Computed values

compound, space group, case, measured, method, remark, result
B₂NP, P6̄m2, -, -, rVV10, without LO-TO splitting, highest-frequency Γ mode without LO–TO splitting 1322 cm⁻¹
wurtzite InN, P6₃mc, -, "bulk modulus = 125.5 GPa (powder, x-ray diffraction in a diamond-anvil cell)", DFT-PBE, -, bulk modulus 124 GPa
MoSiC₂, P6₃mc, -1% biaxial strain parallel to (0001), -, DFT-PBEsol, -, theoretical bandgap 0.0 eV
TaZrN2, P-6, on the lattice of TaRuN2, -, LAK, -, theoretical bandgap 0.0 eV
InGaAl2O6, R3, -1.2% biaxial strain in the (0001) plane, -, DFT-PBEsol, -, electron band mass 0.32 m0
Zn₃GeTe, Pmmm, -, -, DFT-PBE, -, density of states N(E) averaged over approximately EF ± 0.2 eV 0.310 states/eV per atom
BeSO4, I-4, -, -, DFT (LDA), -, theoretical direct band gap 7.312 eV
HfSiC₂, Pm, -, -, PET-OMat-S (machine-learned potential), -, arithmetic mean of the Voigt and Reuss shear moduli 132.5 GPa; polycrystalline Young's modulus (Hill) 320.0 GPa
Na4RuIrO6, C2, +1% uniaxial strain along [100], -, DFT-PBEsol, -, a-axis lattice constant 5.480 angstrom; lattice constant b 9.361 angstrom; cell parameter along the c axis 5.566 angstrom; crystal density 5.933 g/cm³; average nearest-neighbor distance 2.104 angstrom; shortest center-to-vertex distance in the Ir coordination polyhedron 2.048 angstrom
LuCuSn intermetallic, P6₃mc, +0.8% biaxial strain parallel to (101̄0), -, vdW-DF-C09, -, theoretical bandgap 0.0 eV
ordered Ge₁.₅Si₁.₅N₄, R3̄m, -, -, DFT-r2SCAN, -, theoretical bandgap 3.2 eV
MgCd₂SSe₂, P3̄m1, -, -, DFT (LDA), -, formation energy per atom -0.8 eV atom⁻¹